Calculations on O₆TeY₂ [R3̄] with PBEsol yield a heat of formation of -2.54 eV atom⁻¹. In experiments on Co2Zr (Fd-3m), the formation enthalpy is -107 kJ/mol, or -0.371 eV/atom (298 K, direct synthesis calorimetry). Calculations on cubic Laves phase Co₂Zr with SCAN (remark: doubtful: it includes the strain energy of another functional's geometry) yield a heat of formation of -0.22 eV atom⁻¹. Experimentally, CeO2 (fluorite, Fm-3m) has a highest zone-centre phonon of 465 cm⁻¹. Calculations on ceria [I4₁/amd] with PBE (remark: without LO-TO splitting) yield a highest optical phonon frequency at Γ of 457 cm⁻¹. As measured, unstrained V2O3 (R-3c) has a volume of 9.91 Å³/atom (diffraction). Calculations on corundum V2O3 [R-3c] (-2% biaxial strain in the (10-10) plane) with PBEsol yield an atomic volume of 9.2 Å³ per atom. With PBE+D3, we obtain for B₃Ca₄O₁₀Sb [Cm] an atomic volume of 13.0 Å³ per atom. With PBE, we obtain for Pb2TiMnO6 [P4/mmm] a D(E) averaged from about 0.2 eV below to about 0.2 eV above EF of 0.157 states/eV per atom and a maximum site-projected spin moment of 2.726 μB. Calculations on NiAs-type titanium monoantimonide [P6₃/mmc] with PBE yield a D(E) averaged from about 0.2 eV below to about 0.2 eV above EF of 0.940 states/eV per atom and a Fermi velocity averaged over the Fermi surface of 2.434 10⁵ m/s. With r2SCAN+rVV10, we obtain for Hf₂NbO₈Ti [Cm] (remark: doubtful: it includes the strain energy of another functional's geometry) a heat of formation of -3.40 eV atom⁻¹. Calculations on CoMnNi₂ [Pmmm] (-0.5% uniaxial deformation along [001]) with CHGNet 0.3.0 (machine-learned potential) yield an atomic volume of 11.1 Å³ per atom. With PBE, we obtain for ScAlN2 [R-3m] (+1.2% biaxial strain in the (10-10) plane) (remark: doubtful) an electron effective mass m* of 0.37 m_0. Calculations on Al₂As₃In [P3m1] (+1.6% uniaxial deformation along [0001]) with SevenNet-l3i5 (machine-learned potential) (remark: without LO-TO splitting) yield a highest optical phonon frequency at Γ of 334 cm⁻¹. Experiment gives Nb2O5 (H, P2/m) a highest zone-centre phonon of 995 cm⁻¹ (298 K). Calculations on Nb2O5 [C2/m] with PBE (remark: without LO-TO splitting) yield a highest optical phonon frequency at Γ of 930 cm⁻¹. With PBEsol, we obtain for CoFe₁₄Ni [Cmmm] (-1% (001) biaxial strain) an atomic volume of 10.8 Å³ per atom. Calculations on Cd₃HgS₂Se₂ [Pmm2] (-0.75% (100) biaxial strain) with B3LYP yield a calculated lowest direct bandgap of 1.585 eV. Calculations on GaInSe₂ [I4/mcm] (+2.4% uniaxial deformation along [100]) with PBE+rVV10L yield a calculated band gap of 0.00 eV. With revPBE, we obtain for Cu₃Ni₂ [C2/m] (+2% (001) biaxial strain, out-of-plane dimension fixed) a calculated band gap of 0.00 eV. Calculations on AlGaN₂ [P3m1] with PBEsol yield an electron effective mass m* of 0.24 m_0. In the lab, unstrained TiO2 (anatase, I41/amd) shows a smallest direct gap of 3.5 eV. With GW (G0W0 from PBEsol), we obtain for titanium dioxide [Pnma] (-4.5% (001) biaxial strain) a calculated lowest direct bandgap of 5.056 eV. When LiBr (Fm-3m) is measured, the volume is 20.81 Å³/atom (diffraction). With PBE, we obtain for rock-salt lithium bromide an atomic volume of 20.9 Å³ per atom. Calculations on rock-salt cadmium selenide (initial space group Pmmn) with LDA (remark: doubtful) yield a D(E) averaged from about 0.4 eV below to about 0.4 eV above EF of 0.202 states/eV per atom. Calculations on NiNbS4 [P-6m2] (-1.2% biaxial strain in the (0001) plane) with PBE+D3(BJ) yield an εzz (z normal to the (0001) plane) of 0.386 %. Calculations on Fe₂MoO₈W [P2] with PET-OMat-S (machine-learned potential) yield an atomic volume of 11.7 Å³ per atom. With PW91, we obtain for GeSi3C3Sn [Pm] a D(E) averaged from about 0.4 eV below to about 0.4 eV above EF of 0.082 states/eV per atom. With PBEsol, we obtain for Cd5SeTe4 [I-4] (+1.5% uniaxial strain along [110]) a harmonic mean of the directional hole effective masses of 0.136 m_0, an E_strain of 0.723 meV atom⁻¹ and a stress along the uniaxial loading direction (positive for tension) of 0.511 GPa.